Computed values

B<sub>6</sub>Sb (No. 166) was studied in DFT-r2SCAN, where its heat of formation equals 0.00 eV atom⁻¹.
Within DFT-r2SCAN, ScRu<sub>5</sub>Al<sub>4</sub> (No. 123) is found to have a heat of formation of -0.65 eV atom⁻¹.
AlCrSe3 (P21/m) was studied in r²SCAN+rVV10, where its heat of formation equals -0.88 eV atom⁻¹.
Zr<sub>8</sub>O<sub>3</sub>N<sub>2</sub> (No. 12) was studied in DFT-r2SCAN, where its heat of formation equals -1.93 eV atom⁻¹.
Within DFT-r2SCAN, MnRh<sub>5</sub>Cu<sub>2</sub> (No. 139) is found to have a heat of formation of -0.06 eV atom⁻¹.
CsBiFeCl<sub>6</sub> (No. 5) was studied in r²SCAN+U+rVV10, where its heat of formation equals -1.43 eV atom⁻¹.
LiHfON (No. 123) was studied in DFT-r2SCAN, where its heat of formation equals -2.36 eV atom⁻¹.
Within DFT-r2SCAN, Rh2ZnIn2 (P4/mbm) is found to have a heat of formation of -0.44 eV atom⁻¹.
Within DFT-r2SCAN, AgAl<sub>3</sub> (No. 13) is found to have a heat of formation of 0.03 eV atom⁻¹.
Na2Cr2TiTe6 (C2/m) was studied in r²SCAN+rVV10, where its heat of formation equals -0.74 eV atom⁻¹.
Within DFT-r2SCAN, L12 LuGa<sub>3</sub> is found to have a heat of formation of -0.50 eV atom⁻¹. As measured, LuGa3 (Pm-3m) has a formation enthalpy of -209 kJ/mol (high-temperature direct synthesis calorimetry).
Sc<sub>5</sub>Co<sub>2</sub>Bi (No. 140) was studied in DFT-r2SCAN, where its heat of formation equals -0.34 eV atom⁻¹.
Within DFT-r2SCAN, FeIr<sub>2</sub>Pt (No. 119) is found to have a heat of formation of -0.11 eV atom⁻¹.
Pd<sub>6</sub>Au<sub>2</sub>B (No. 225) was studied in DFT-r2SCAN, where its heat of formation equals -0.21 eV atom⁻¹.
Within r²SCAN+rVV10, Y<sub>4</sub>BiSe<sub>3</sub> (No. 65) is found to have a heat of formation of -1.79 eV atom⁻¹.
Within r²SCAN+rVV10, C11H5AuCl2F5N (P-1) is found to have a heat of formation of -0.42 eV atom⁻¹.
Within DFT-r2SCAN, K<sub>2</sub>NaIrF<sub>6</sub> (No. 225) is found to have a heat of formation of -2.54 eV atom⁻¹.
CaMg<sub>3</sub>Ge<sub>2</sub> (No. 12) was studied in DFT-r2SCAN, where its heat of formation equals -0.41 eV atom⁻¹.
TaVIr<sub>2</sub>Si<sub>2</sub> (No. 6) was studied in DFT-r2SCAN, where its heat of formation equals -0.77 eV atom⁻¹.
Within r²SCAN+U+rVV10, InVCl4 (C2/c) is found to have a heat of formation of -1.30 eV atom⁻¹.
Within r²SCAN+rVV10, Cs<sub>2</sub>UO<sub>2</sub>Se<sub>2</sub> (No. 12) is found to have a heat of formation of -2.27 eV atom⁻¹.
Within DFT-r2SCAN, YMgNi<sub>2</sub>Ga<sub>2</sub> (No. 164) is found to have a heat of formation of -0.50 eV atom⁻¹.
Within DFT-r2SCAN, Nb<sub>2</sub>VFe<sub>5</sub>B<sub>2</sub> (No. 127) is found to have a heat of formation of -0.23 eV atom⁻¹.
Within DFT-r2SCAN, Cu2CoSe4 (C2/m) is found to have a heat of formation of -0.14 eV atom⁻¹.